First-principles data

| formula | space group | system | method | remark | maximum zone-center phonon frequency (no LO-TO splitting) [cm-1] | experiment |
|---|---|---|---|---|---|---|
| B$_6$N$_5$P | P-6m2 | - | GFN1-xTB (tight binding) | without LO-TO splitting | 2027 | - |
| Bi$_2$Sb$_2$Se$_3$Te$_3$ | Cm | - | PET-MAD-S 1.6+D3(BJ) (machine-learned potential) | without LO-TO splitting | 190 | - |
| In$_4$P$_3$Sb | Cm | - | GFN1-xTB (tight binding) | without LO-TO splitting | 339 | - |
| TiNbRu$_2$ | P4/mmm | -2.25% strain along [110], no Poisson relaxation | r²SCAN | without LO-TO splitting | 313 | - |
| B2 nickel monosilicide | Pm-3m | - | GGA-PBEsol | without LO-TO splitting | 233 | NiSi (Pnma): highest zone-centre phonon = 398 cm⁻¹ (film, Raman scattering at room temperature) |
| Nb2AsP | Imm2 | - | GGA-PBE | without LO-TO splitting | 366 | - |
| Ga$_4$PAs$_3$ | Amm2 | biaxially strained by +3% in the (001) plane, cell otherwise fixed | GFN1-xTB (tight binding) | without LO-TO splitting | 263 | - |
| GaAlNP | R3m | - | GGA-PBE | without LO-TO splitting | 612 | - |
| KInS$_2$ | R-3m | (0001) in-plane biaxial strain of -0.75% | GGA-PBEsol | without LO-TO splitting | 285 | - |
| cubic perovskite KNiF3 | Pm-3m | +1.5% biaxial strain in the (001) plane, other dimensions held | GGA-PBE | not the ground state; without LO-TO splitting | 365 | unstrained KNiF3 (cubic perovskite, Pm-3m): highest zone-centre phonon = 446 cm⁻¹ (infrared-active stretching mode, infrared spectroscopy) |
| ZnSn3O4 | P4mm | - | PBE+D3(BJ) | without LO-TO splitting | 544 | - |
| full-Heusler NbFe$_2$Al | - | - | PET-OMat-S (machine-learned potential) | without LO-TO splitting | 333 | - |
| Ba$_4$TeSe$_3$ | Pm-3m | - | LDA | without LO-TO splitting | 142 | - |
| InScO3 | R-3 | - | MACE-MPA-0 (machine-learned potential) | without LO-TO splitting | 594 | - |
| Zn$_2$SSe | P-4m2 | (001) in-plane biaxial strain of +1.5% | CHGNet 0.3.0+D3(BJ) (machine-learned potential) | without LO-TO splitting | 237 | - |
| CdHgBe2S4 | P3m1 | - | GGA-PBE | without LO-TO splitting | 622 | - |